Computed values

Crystal	Symmetry	System	Method	Result	observed
lithium perchlorate	Pnma	-	HSE06	computed band gap 8.42 eV	-
GaV4S8	F-43m	-	PBEsol	volume 16.6 Å³ per atom	volume 17.34 Å³/atom (diffraction)
Heusler Mn2VGa	Fm-3m	-	rev-vdW-DF2	volume 12.0 Å³ per atom	volume 14.15 Å³/atom (diffraction)
Zn3As2	P42/nmc	on the r2SCAN structure	LAK	computed least direct gap 0.41 eV	Zn3As2 (I41/acd): band gap 1.0 eV
omeiite (OsAs2)	Pnnm	-	r²SCAN+D4	volume 16.9 Å³ per atom	volume 16.66 Å³/atom (298 K, diffraction)
orthorhombic YFO	Pnma	-	PBEsol	volume 11.0 Å³ per atom	volume 11.19 Å³/atom (diffraction)
manganese selenophosphate	R-3	-	r²SCAN+D4	volume 23.6 Å³ per atom	-
chalcopyrite silver aluminum ditelluride	-	structure from r2SCAN with the rVV10 vdW correction	B3LYP	computed least direct gap 2.40 eV	band gap 2.2 eV (chalcopyrite)
D03-ordered triiron aluminide	-	-	PBE0	net moment 2.23 μB per atom	saturation moment per atom 1.3 μB
zircon erbium vanadate	-	-	optB86b-vdW	bulk modulus 144 GPa	bulk modulus 134 GPa (single crystal, single-crystal XRD in helium)
Cu3Au-type PdAu<sub>3</sub>	-	-	optB88-vdW	volume 17.3 Å³ per atom	-
monoclinic MoO2	P21/c	-	PBE0	volume 10.9 Å³ per atom	volume 10.96 Å³/atom (diffraction)
chalcostibite copper antimony disulphide	-	-	r²SCAN+D3	highest phonon at Γ with LO-TO splitting 351 cm⁻¹	-
rock-salt CaTe	Fm-3m	-	rVV10	energy of formation -1.67 eV per atom	formation enthalpy -263.6 kJ/mol (B1, 298.15 K)
h-holmium manganite	-	-	HSEsol	lattice constant a 6.037 Å; lattice constant c 11.291 Å	a = 6.142, c = 11.42 Å (hexagonal)
LiNb3O8	P21/c	-	r²SCAN+D4	computed band gap 3.61 eV	band gap 3.76 eV (powder, diffuse reflectance)